Simulation summary

SCAN+rVV10 run on AuAg (R-3m, #166) finished: theoretical band gap = 0.0 eV
HSE06 run on CdZn3Se4 (I-42m) finished: theoretical band gap = 2.1 eV; vs measured: CdZn3Se4 (alloy, F-43m): band gap = 2.46 eV (film, 15 K, photoluminescence)
HSE06 run on scheelite-type ScVO4 (I41/a), -0.8% uniaxial strain along [110] finished: theoretical band gap = 4.0 eV; vs measured: unstrained ScVO4 (I41/amd): optical gap = 3.49 eV (77 K, lowest band of the luminescence excitation spectrum)
HSE06 run on Ag2CuRu2 (I4/mmm) finished: theoretical band gap = 0.0 eV